{"compound": "orthorhombic indium niobium tungsten nitride (InNbWN4)", "space_group": "Imm2", "method": "DFT (r2SCAN)", "heat of formation [eV per atom]": -0.5}
{"compound": "orthorhombic MgNiAl5 intermetallic", "space_group": "Pmmn", "method": "DFT (r2SCAN)", "density [g/cc]": 3.21, "energy above the convex hull of competing phases [meV/atom]": 72, "cohesive energy of the solid [eV per atom]": 3.64, "total DOS at the Fermi energy [per eV per atom]": 0.37}
{"compound": "tetragonal ScCo2Sn intermetallic", "space_group": "I4/mmm", "method": "DFT (r2SCAN)", "shear modulus μ [GPa]": 84, "Young's modulus of elasticity [GPa]": 208}
{"compound": "Be3As2", "space_group": "I-42d", "method": "r2SCAN+rVV10", "net magnetization [μB/atom]": 0.0}
{"compound": "orthorhombic AlITe2", "space_group": "I212121", "method": "DFT (r2SCAN)", "B_0 [GPa]": 9}
{"compound": "orthorhombic iron nickel germanide (FeNiGe)", "space_group": "Cmcm", "method": "DFT (r2SCAN)", "net magnetization [μB/atom]": 0.0}
{"compound": "ScB4", "space_group": "P4/mbm", "method": "DFT (r2SCAN)", "density [g/cc]": 3.12, "energy above the convex hull of competing phases [meV/atom]": 24, "cohesive energy of the solid [eV per atom]": 6.29, "total DOS at the Fermi energy [per eV per atom]": 0.11}
{"compound": "tetragonal HfMoFe4Ga2 intermetallic", "space_group": "P4/mmm", "method": "DFT (r2SCAN)", "heat of formation [eV per atom]": -0.1}
{"compound": "defect chalcopyrite zinc aluminum telluride", "method": "r2SCAN+rVV10", "B_0 [GPa]": 37}
{"compound": "orthorhombic Y2Cu5Bi intermetallic", "space_group": "Cmcm", "method": "DFT (r2SCAN)", "heat of formation [eV per atom]": -0.4}
{"compound": "C14 Fe2Hf", "method": "DFT (r2SCAN)", "net magnetization [μB/atom]": 1.2, "experimental value": "Fe2Hf (Fd-3m): net moment 1.12 μB/atom (at 4.2 K)"}
{"compound": "rhombohedral antimony", "space_group": "R-3m", "method": "r2SCAN+D4", "heat of formation [eV per atom]": 0.0, "experimental value": "Sb (amorphous, IV explosive): formation enthalpy 2.54 kcal/mol, or 0.11 eV/atom (298 K)"}
{"compound": "GeB2Se5", "space_group": "P-4m2", "method": "r2SCAN+rVV10", "volume [Å³/atom]": 22}
{"compound": "monoclinic F2NRu", "space_group": "C2/c", "method": "r2SCAN+rVV10", "volume [Å³/atom]": 12}
{"compound": "orthorhombic CuGeO3", "space_group": "Pmma", "method": "r2SCAN+U+rVV10", "volume [Å³/atom]": 12, "experimental value": "volume 11.98 Å³/atom (diffraction)"}
{"compound": "YCrNbO6", "space_group": "P4/nmm", "method": "r2SCAN+U", "volume [Å³/atom]": 12}
{"compound": "tetragonal AgFeO4Si", "space_group": "I-4", "method": "r2SCAN+U", "volume [Å³/atom]": 14}
{"compound": "rhombohedral calcium thallium indium antimonide (CaTlInSb2)", "space_group": "R-3m", "method": "r2SCAN+rVV10", "net magnetization [μB/atom]": 0.0}
{"compound": "TiGe", "space_group": "Pnma", "method": "DFT-PBEsol", "net magnetization [μB/atom]": 0.0}
{"compound": "rhombohedral MnFeGa2 intermetallic", "space_group": "R-3m", "method": "DFT (r2SCAN)", "highest magnetic moment on any atom [μB]": 3.33, "J_s [T]": 0.00, "magnitude of the spin polarisation of the Fermi-level density of states [%]": 0.00, "FM stabilisation energy against the most favourable competing order [meV per magnetic atom]": -15}
{"compound": "TaIr2", "space_group": "I41/amd", "method": "DFT (r2SCAN)", "calculated electronic band gap [eV]": 0.0}
{"compound": "monoclinic samarium beryllium scandium sulfide (SmBe2ScS5)", "space_group": "Cm", "method": "PET-OMat, harmonic, on a structure that the potential relaxed and DFT didn't", "lowest zone-center optical phonon frequency (MLIP, imaginary shown as negative) [cm⁻¹]": 16, "highest Γ-point phonon frequency without LO-TO splitting (machine-learning potential) [cm⁻¹]": 656, "phonon ω_min over cell-doubling q (ML potential, < 0 if imaginary) [cm⁻¹]": 8, "largest imaginary phonon frequency from a machine-learning potential (given as negative, 0 if none) [cm⁻¹]": 0, "MLIP maximum phonon frequency [cm⁻¹]": 674, "MLIP-predicted mean phonon wavenumber [cm⁻¹]": 278}
{"compound": "monoclinic Bi2CrS6Sb", "space_group": "P21/c", "method": "r2SCAN+rVV10", "density [g/cc]": 5.56, "energy above the convex hull of competing phases [meV/atom]": 42, "cohesive energy of the solid [eV per atom]": 3.55}
{"compound": "rhombohedral manganese iron silicide (Mn3FeSi4)", "space_group": "R3", "method": "DFT (r2SCAN)", "highest magnetic moment on any atom [μB]": 2.11, "J_s [T]": 0.91, "magnitude of the spin polarisation of the Fermi-level density of states [%]": 53, "FM stabilisation energy against the most favourable competing order [meV per magnetic atom]": 60}